Simulation summary

4H-Si (P63/mmc) | MEAM (force field) | elastic stiffness constant C44: 58.42 GPa | Poisson's ratio (Hill): 0.166 | calculated Vickers hardness (empirical relation): 13.12 GPa | longitudinal acoustic velocity (polycrystalline average): 9.664 km s⁻¹ | transverse acoustic velocity v_T in polycrystalline form: 6.118 km s⁻¹ | θ_D from the mean sound velocity: 737.0 K; vs lab value: Si (Fd-3m): Poisson's ratio = 0.28 (298 K), transverse speed of sound = 5.41 km/s, Debye temperature = 658 K (value at 0 K); Si (cubic, Fd-3m): Knoop hardness = 1150 kgf/mm² (298 K); Si (diamond structure, Fd-3m): longitudinal speed of sound = 8433 m/s
Al2CuIrRu2 (P4/mmm) | SevenNet-0 (machine-learned potential) | elastic stiffness constant C44: 76.35 GPa | Poisson's ratio (Hill): 0.391 | longitudinal acoustic velocity (polycrystalline average): 5.108 km s⁻¹ | transverse acoustic velocity v_T in polycrystalline form: 2.164 km s⁻¹ | θ_D from the mean sound velocity: 304.7 K
HfTaC2 (P4/mmm) | PET-OMat-S (machine-learned potential) | elastic stiffness constant C44: 168.6 GPa | Poisson's ratio (Hill): 0.212 | longitudinal acoustic velocity (polycrystalline average): 6.260 km s⁻¹ | transverse acoustic velocity v_T in polycrystalline form: 3.783 km s⁻¹ | θ_D from the mean sound velocity: 546.9 K
ZnHg3SSe3 (R3m), on the lattice of Cd3ZnSSe3 | GGA-PBE (remark: doubtful) | elastic stiffness constant C44: 12.25 GPa | Poisson's ratio (Hill): 0.370 | longitudinal acoustic velocity (polycrystalline average): 3.192 km s⁻¹ | transverse acoustic velocity v_T in polycrystalline form: 1.451 km s⁻¹ | θ_D from the mean sound velocity: 162.1 K
Sn3CGe2 (P3m1) | GGA-PBEsol | elastic stiffness constant C44: 31.39 GPa
YGaN2 (P3m1) | PET-OMAD-S (machine-learned potential) | elastic stiffness constant C44: 30.39 GPa | Poisson's ratio (Hill): 0.376 | longitudinal acoustic velocity (polycrystalline average): 5.794 km s⁻¹ | transverse acoustic velocity v_T in polycrystalline form: 2.582 km s⁻¹ | θ_D from the mean sound velocity: 354.6 K
ZnLi3 (Fm-3m), on the lattice of Li3Au | GGA-PBEsol | elastic stiffness constant C44: 24.01 GPa | Poisson's ratio (Hill): 0.348
B1 LaS | DFT-LDA | elastic stiffness constant C44: 19.58 GPa | Poisson's ratio (Hill): 0.314 | longitudinal acoustic velocity (polycrystalline average): 5.091 km s⁻¹ | transverse acoustic velocity v_T in polycrystalline form: 2.653 km s⁻¹ | θ_D from the mean sound velocity: 305.4 K; vs lab value: Debye temperature = 276 K (calorimetric, low-temperature specific heat)
SnCd2GeO6 (R3) | SevenNet-l3i5 (machine-learned potential) | elastic stiffness constant C44: 68.03 GPa | Poisson's ratio (Hill): 0.300 | longitudinal acoustic velocity (polycrystalline average): 5.855 km s⁻¹ | transverse acoustic velocity v_T in polycrystalline form: 3.132 km s⁻¹ | θ_D from the mean sound velocity: 456.3 K
PdCo2Fe3 (P4/mmm) | PET-OMat-S (machine-learned potential) | elastic stiffness constant C44: 99.87 GPa | Poisson's ratio (Hill): 0.325 | longitudinal acoustic velocity (polycrystalline average): 5.477 km s⁻¹ | transverse acoustic velocity v_T in polycrystalline form: 2.788 km s⁻¹ | θ_D from the mean sound velocity: 403.2 K
AlGaNP (R3m) | PET-MAD-S 1.6 (machine-learned potential) | elastic stiffness constant C44: 46.08 GPa
CdMnTe2 (R-3m) | MACE-MPA-0 (machine-learned potential) | elastic stiffness constant C44: 18.94 GPa | maximum zone-centre phonon frequency ω_max of the modelled cell: 159.8 cm^-1 | Poisson's ratio (Hill): 0.324 | longitudinal acoustic velocity (polycrystalline average): 3.305 km s⁻¹ | transverse acoustic velocity v_T in polycrystalline form: 1.686 km s⁻¹ | θ_D from the mean sound velocity: 188.0 K
stishovite (SiO2) | PET-OMAD-S (machine-learned potential) | elastic stiffness constant C44: 236.1 GPa | Poisson's ratio (Hill): 0.209 | longitudinal acoustic velocity (polycrystalline average): 11.42 km s⁻¹ | transverse acoustic velocity v_T in polycrystalline form: 6.923 km s⁻¹ | θ_D from the mean sound velocity: 1145 K; vs lab value: C44 = 252 GPa (stishovite (rutile structure), 298 K), Poisson's ratio = 0.204 (ultrasonic sound velocities), longitudinal speed of sound = 11.92 km/s (stishovite, 300 K), transverse speed of sound = 7.36 km/s (stishovite, 298 K, isotropic average from elastic moduli), Debye temperature = 1217 K (stishovite, 298 K, from elastic constants, from room-temperature elastic moduli)
Co2IrSi6 (P-3m1) | MACE-MPA-0 (machine-learned potential) | elastic stiffness constant C44: 51.16 GPa
HfSiC2 (P3m1) | PET-OMat-S (machine-learned potential) | elastic stiffness constant C44: 16.76 GPa | Poisson's ratio (Hill): 0.359
ZrGe2N4 (R3m) | PET-MAD-S 1.6 (machine-learned potential) | elastic stiffness constant C44: 88.11 GPa | Poisson's ratio (Hill): 0.312 | longitudinal acoustic velocity (polycrystalline average): 7.116 km s⁻¹ | transverse acoustic velocity v_T in polycrystalline form: 3.716 km s⁻¹ | θ_D from the mean sound velocity: 552.1 K
Au (Fm-3m) | GGA-PBE | elastic stiffness constant C44: 28.66 GPa; vs lab value: C44 = 42 GPa (fcc)
Zn3Be2MgSe6 (P31m) | PET-OMat-S+D3(BJ) (machine-learned potential) | elastic stiffness constant C44: 26.20 GPa | Poisson's ratio (Hill): 0.302 | longitudinal acoustic velocity (polycrystalline average): 4.723 km s⁻¹ | transverse acoustic velocity v_T in polycrystalline form: 2.515 km s⁻¹ | θ_D from the mean sound velocity: 303.3 K
L12 NbZn3 (Pm-3m) | optB88-vdW | elastic stiffness constant C44: 83.70 GPa | Poisson's ratio (Hill): 0.259 | longitudinal acoustic velocity (polycrystalline average): 5.229 km s⁻¹ | transverse acoustic velocity v_T in polycrystalline form: 2.982 km s⁻¹ | θ_D from the mean sound velocity: 396.5 K
ZnHg2Be3Te6 (P3m1) | PET-MAD-S 1.6 (machine-learned potential) | elastic stiffness constant C44: 21.18 GPa
PdPt (P4/mmm), on the lattice of PdNi | EAM (force field) | elastic stiffness constant C44: 141.3 GPa | Poisson's ratio (Hill): 0.403 | longitudinal acoustic velocity (polycrystalline average): 5.286 km s⁻¹ | transverse acoustic velocity v_T in polycrystalline form: 2.130 km s⁻¹ | θ_D from the mean sound velocity: 304.4 K
InCuLi2 (Fm-3m) | GGA-PBEsol | elastic stiffness constant C44: 46.34 GPa | direction-averaged Drude plasma frequency: 7.924 eV | orientationally averaged ρλ figure of merit: 8.595 10⁻¹⁶ Ω m² | Poisson's ratio (Hill): 0.334
Cd2BaCTe (P3m1) | vdW-DF-C09 | elastic stiffness constant C44: 30.37 GPa | Poisson's ratio (Hill): 0.299 | longitudinal acoustic velocity (polycrystalline average): 3.653 km s⁻¹ | transverse acoustic velocity v_T in polycrystalline form: 1.957 km s⁻¹ | θ_D from the mean sound velocity: 221.9 K
InSc4N5 (R-3m) | PET-MAD-S 1.6 (machine-learned potential) | elastic stiffness constant C44: 126.4 GPa | Poisson's ratio (Hill): 0.206 | longitudinal acoustic velocity (polycrystalline average): 8.588 km s⁻¹ | transverse acoustic velocity v_T in polycrystalline form: 5.224 km s⁻¹ | θ_D from the mean sound velocity: 761.0 K